Formula & Symmetry & System & Theory & Remark & Result & experiment \\
\hline
orthorhombic SrNiSn3 & Fmm2 & - & r2SCAN & - & DOS within ~0.4 eV of EF 0.349 states/eV per atom & - \\
orthorhombic HfRh2Zn & Immm & - & r2SCAN & - & DOS within ~0.4 eV of EF 0.251 states/eV per atom & - \\
hexagonal manganese telluride & P63/mmc & - & PBEsol+SOC & not the ground state & DOS within ~0.4 eV of EF 1.017 states/eV per atom; maximum site-projected spin moment 3.448 Bohr magnetons; max. abs. orbital moment on a single atom 0.051 Bohr magnetons & ordered moment = 4.62 μB (for Mn, at 2 K, by neutron diffraction, on a single crystal) \\
CoPtCu2 & C2/m & - & r2SCAN+rVV10 & - & DOS within ~0.4 eV of EF 0.490 states/eV per atom; spin polarization around the Fermi energy -37.08 %; maximum site-projected spin moment 2.033 Bohr magnetons & - \\
tetragonal Zr8Co2NiPt & P422 & - & r2SCAN & - & DOS within ~0.4 eV of EF 1.157 states/eV per atom & - \\
1T-titanium ditelluride & - & - & r2SCAN+D3(BJ) & - & DOS within ~0.4 eV of EF 0.465 states/eV per atom & - \\
tetragonal Zr8Ni3Ge & P422 & on the lattice of Zr8Si3Ge & r2SCAN & - & DOS within ~0.4 eV of EF 1.218 states/eV per atom & - \\
tetragonal VTaNbC3 & P4mm & - & HSE06 & - & DOS within ~0.4 eV of EF 0.324 states/eV per atom & - \\
orthorhombic Ta3Nb3S4 & Amm2 & - & LDA & doubtful & DOS within ~0.4 eV of EF 0.505 states/eV per atom & - \\
Sc2Au2CdCu & I4/mmm & - & HSE06 & - & DOS within ~0.4 eV of EF 0.208 states/eV per atom & - \\
orthorhombic VCo & Cmmm & - & r2SCAN+rVV10 & - & DOS within ~0.4 eV of EF 1.110 states/eV per atom & - \\
tetragonal MnZnO2 & P-4m2 & - & vdW-DF-cx & - & DOS within ~0.4 eV of EF 0.176 states/eV per atom; spin polarization around the Fermi energy 91.30 %; maximum phonon frequency at Γ (simulation cell) 514.6 cm-1; maximum site-projected spin moment 4.503 Bohr magnetons & - \\
tetragonal Y3Ru2Au & P4/mmm & - & PBEsol & - & DOS within ~0.4 eV of EF 0.505 states/eV per atom & - \\
monoclinic VSn3Se8 & P2/m & - & r2SCAN+D3(BJ) & - & DOS within ~0.4 eV of EF 0.353 states/eV per atom; spin polarization around the Fermi energy 47.01 %; maximum site-projected spin moment 1.427 Bohr magnetons & - \\
tetragonal MgCuZnCdSe4 & I-4 & - & BEEF-vdW & - & DOS within ~0.4 eV of EF 0.649 states/eV per atom; MgCuZn2Se4–MgCuCd2Se4 mixing energy (I-42m endmembers as reference) 0.486 meV/atom & - \\
TaAu & Cmmm & - & r2SCAN & - & DOS within ~0.4 eV of EF 0.676 states/eV per atom & - \\
tetragonal CrRh2Sn & I4/mmm & +1% uniaxial strain along [110] & PBEsol & - & DOS within ~0.4 eV of EF 0.579 states/eV per atom; maximum phonon frequency at Γ (simulation cell) 249.6 cm-1; maximum site-projected spin moment 2.733 Bohr magnetons; strain energy 1.222 meV/atom; uniaxial stress (tension positive) 2.385 GPa & - \\
tetragonal MoWPt8 & P4/m & - & LAK & - & DOS within ~0.4 eV of EF 0.838 states/eV per atom; MoPt4–WPt4 mixing energy (I4/m endmembers as reference) 0.092 meV/atom & - \\
trigonal Ga2AlN2P & P3m1 & - & PBEsol & - & DOS within ~0.4 eV of EF 0.073 states/eV per atom; G_VRH 67.76 GPa; Hill Young's modulus EH 174.2 GPa; C11 225.8 GPa; C12 90.44 GPa; C13 81.68 GPa & - \\
cubic Rb3WS4 & I-43m & - & r2SCAN+SOC & - & DOS within ~0.4 eV of EF 0.574 states/eV per atom & - \\
NbSi5Mo2Ru4 & I4/mmm & - & r2SCAN & - & DOS within ~0.4 eV of EF 0.460 states/eV per atom & - \\
monoclinic In2Ga4N4SbAs & C2 & - & r2SCAN & - & DOS within ~0.4 eV of EF 0.193 states/eV per atom; maximum phonon frequency at Γ (simulation cell) 713.8 cm-1 & - \\
tetragonal Sc2InAl & P4/mmm & - & TPSS & - & DOS within ~0.4 eV of EF 0.841 states/eV per atom & - \\
CrTe2 & Pa-3 & - & LDA & - & DOS within ~0.4 eV of EF 0.707 states/eV per atom; spin polarization around the Fermi energy 1.96 %; maximum site-projected spin moment 2.720 Bohr magnetons & - \\
SnHfV2S8 & P2/m & on the lattice of SnHfNb2S8 & rVV10 & - & DOS within ~0.4 eV of EF 0.567 states/eV per atom; spin polarization around the Fermi energy 67.10 %; maximum site-projected spin moment 1.130 Bohr magnetons & - \\
B2 PdIn & - & - & LDA & - & DOS within ~0.4 eV of EF 0.331 states/eV per atom & - \\
hexagonal TiGaB & P-6m2 & - & MS0 & - & DOS within ~0.4 eV of EF 0.215 states/eV per atom & - \\
Cu10InSn & C2/m & - & PBEsol & doubtful: it relaxed to a cell whose proportions differ from the given one's by over 8% & DOS within ~0.4 eV of EF 0.286 states/eV per atom; maximum phonon frequency at Γ (simulation cell) 240.2 cm-1; Cu5Sn–Cu5In mixing energy (Cmmm endmembers as reference) -1.923 meV/atom & - \\
hexagonal Al2InP3 & P6322 & -3.6% biaxial strain in the (10-10) plane & PBEsol+D3(BJ) & - & DOS within ~0.4 eV of EF 0.244 states/eV per atom; strain energy 23.03 meV/atom; mean in-plane stress (negative in compression) -6.474 GPa & - \\
rock-salt indium monoselenide & Fm-3m & - & HSE06 & - & DOS within ~0.4 eV of EF 0.395 states/eV per atom & - \\
orthorhombic cobalt digermanide & Cmce & +0.75% biaxial strain in the (001) plane & OFR2 & - & DOS within ~0.4 eV of EF 0.445 states/eV per atom & - \\
trigonal Sn5Pb4Si3 & P3m1 & - & r2SCAN+rVV10 & - & DOS within ~0.4 eV of EF 0.195 states/eV per atom & - \\